Within LDA, Pt<sub>2</sub>SSe<sub>2</sub>Te (space group P3m1) (remark: doubtful: it relaxed to a cell whose proportions differ from the given one's by over 8%) is found to have a mean atomic volume of 19.7 Å³/atom.

Within HISS+SOC, wurtzite-kesterite SnZnAg<sub>2</sub>S<sub>4</sub> (biaxially strained by -0.75% in the (001) plane) is found to have a mean atomic volume of 22.9 Å³/atom.

Within PET-OMAD-S (machine-learned potential), BaTeSe<sub>2</sub> (space group P4mm) is found to have a mean atomic volume of 30.2 Å³/atom.

Zr3TiO8 (space group P-43m) was studied in rigid-ion Morse (force field), where its mean atomic volume equals 11.1 Å³/atom.

Within r2SCAN+rVV10, MoBr<sub>6</sub> (space group R-3) (P = 4 GPa) is found to have a mean atomic volume of 24.9 Å³/atom.

Within PET-MAD-S 1.6 (machine-learned potential), Pt2CuLi (space group Fm-3m) is found to have a mean atomic volume of 13.2 Å³/atom.

Na3AgBr3I (space group Cm) was studied in r2SCAN, where its mean atomic volume equals 35.6 Å³/atom.

tungstenite (WS<sub>2</sub>) (space group P6<sub>3</sub>/mmc) (P = 3 GPa) was studied in vdW-DF-C09, where its mean atomic volume equals 16.7 Å³/atom. Experimentally, WS2 (P63/mmc) at ambient pressure has a volume of 17.68 Å³/atom (diffraction).